DFT results

compound	symmetry	case	measured	functional	remark	result
hexagonal SrO	P6_3/mmc	-	SrO (Fm-3m): volume = 17.18 Å³/atom (diffraction)	DFT (PBEsol)	-	volume per atom 17 Å3/atom
cubic V6PdSi	Pm-3	-	-	PW91	-	DOS within ~0.2 eV of EF 1.710 states/eV per atom
wurtzite CdO	-	+3% (11-20) biaxial strain	unstrained CdO (rocksalt, Fm-3m): highest zone-centre phonon = 262 cm⁻¹ (infrared measurements)	PET-OMat-S (machine-learned potential)	without LO-TO splitting	maximum zone-center phonon frequency (no LO-TO splitting) 418 1/cm
rhombohedral Rh2S3	R-3c	at 1.5 gigapascals	-	DFT (PBE)	-	lowest ω_opt(Γ) (< 0 if imaginary) 159.3 1/cm